compound; symmetry; system; experiment; theory; remark; result
Ni6Ga4AlIn; I4/mmm; -; -; DFT-HSE06; -; density of states within about 0.4 eV of the Fermi level 0.287 states/eV per atom
CsYTe2; R3m; -; -; TASK; -; mean electron effective mass 0.60 electron masses
CuInTeS; Cc; -; -; DFT-PBEsol; -; formation energy -0.35 eV per atom
Y₂SbTe; R3m; -; -; DFT-PBEsol; -; formation energy -1.29 eV per atom
CaICl; C2/m; -; -; rVV10; -; volume 34.0 Å³ per atom
BeZn3Se4; P-43m; -; -; r2SCAN-L; -; formation energy -0.80 eV per atom
MgPt₂In; I4/mmm; -; -; PET-OMat-S (machine-learned potential); -; "shear modulus (Hill average) 51.79 GPa; Young's modulus (Hill average) 137.7 GPa; elastic constant C11 184.1 GPa; elastic constant C12 90.05 GPa; elastic constant C13 120.9 GPa; elastic constant C33 189.8 GPa"
TaNbCo4Al6; I4/mmm; -0.5% biaxial strain in the (100) plane; -; DFT-r2SCAN; -; lowest optical phonon at the zone centre (negative if imaginary) 124.9 cm⁻¹
AuCuIn4; P4/mmm; +1% biaxial strain in the (110) plane, other dimensions held; -; DFT-r2SCAN; without LO-TO splitting; highest zone-center phonon frequency 156 cm⁻¹
AlNb₄; I4/m; on the lattice of AlW4; -; PET-MAD-S 1.6 (machine-learned potential); -; lowest optical phonon at the zone centre (negative if imaginary) 170.9 cm⁻¹
Al5N3O3; Pmm2; -; -; DFT-PBEsol; -; calculated band gap 3.33 eV
NiGe₂; Pnnm; -; -; DFT-HSE06; -; density of states within about 0.2 eV of the Fermi level 0.273 states/eV per atom
RbBe₂F₅; C2; +2.25% shear strain between [001] and [010]; -; DFT-r2SCAN; -; calculated band gap 8.22 eV
YTaO₄; I4₁/amd; -; YTaO4 (phase not stated): optical gap 5.1 eV (absorbance spectrum); WC; -; calculated band gap 4.35 eV
MgTiF6; Fm-3m; -; -; PET-MAD-S 1.6+D3(BJ) (machine-learned potential); -; "longitudinal speed of sound in a polycrystal 7.216 km/s; transverse speed of sound in a polycrystal 4.036 km/s; elastic Debye temperature 553.5 K"
Ba₂Ta₂O₇; Cmcm; at 20 GPa; -; DFT-PBEsol; -; static dielectric constant 24.3
Cd4ZnSeTe4; I-4m2; -; -; DFT-r2SCAN; -; lowest optical phonon at the zone centre (negative if imaginary) 29.88 cm⁻¹
ScMgAu₂; P4/mmm; -; -; DFT-HSE06; -; lowest optical phonon at the zone centre (negative if imaginary) 63.24 cm⁻¹
BS; P-3m1; on the lattice of BSe; -; PBEsol+D3(BJ); -; lowest optical phonon at the zone centre (negative if imaginary) 197.2 cm⁻¹
NaCuC₂; P4/mmm; +2% biaxial strain in the (110) plane, other dimensions held; -; DFT-HSE06; -; calculated band gap 2.15 eV
Cr₂RhAu₅; I4/mmm; -; -; r2SCAN+rVV10; -; "density of states within about 0.2 eV of the Fermi level 0.545 states/eV per atom; spin polarisation near the Fermi level 72.26 %; largest spin moment on one atom 3.845 μB"
Zr₂MnTi₃Nb₃Au₃; Cmm2; -; -; DFT-r2SCAN; -; volume 17.9 Å³ per atom
BaMn2P2; P-3m1; -; BaMn2P2 (ThCr2Si2-type tetragonal, I4/mmm): ordered moment 4.2 μB (powder, for Mn, neutron diffraction); DFT-PBEsol; -; "density of states within about 0.2 eV of the Fermi level 0.719 states/eV per atom; spin polarisation near the Fermi level 6.84 %; largest spin moment on one atom 1.760 μB"
ScHfAg; P2₁/m; -; -; HSEsol; -; volume 20.4 Å³ per atom
Heusler Co₂FeSn; -; -; -; DFT-HSE06; -; calculated band gap 0.00 eV
WPt₂Cu; P4/mmm; -; -; PET-OMat-S (machine-learned potential); -; formation energy -0.25 eV per atom
SnPS₃; R-3; -2% uniaxial strain along [11-20]; -; rVV10; -; calculated band gap 1.38 eV
antiperovskite Ca₃SnO; Pm-3m; -1.5% uniaxial strain along [111]; -; GAM; -; "energy relative to the unstrained cell 2.087 meV/atom; uniaxial stress, positive in tension -1.728 GPa"
In₄As₂NP; Cm; at 0.5 GPa; -; PET-MAD-S 1.6 (machine-learned potential); -; volume 23.9 Å³ per atom
In₄AlSb₅; R3m; -; -; DFT-r2SCAN; -; formation energy -0.24 eV per atom
BaIrF₆; R-3m; -; -; SevenNet-l3i5 (machine-learned potential); without LO-TO splitting; highest zone-center phonon frequency 576 cm⁻¹
AlInO₂Cl₂; Pmm2; -; -; SevenNet-l3i5+D3(BJ) (machine-learned potential); without LO-TO splitting; highest zone-center phonon frequency 701 cm⁻¹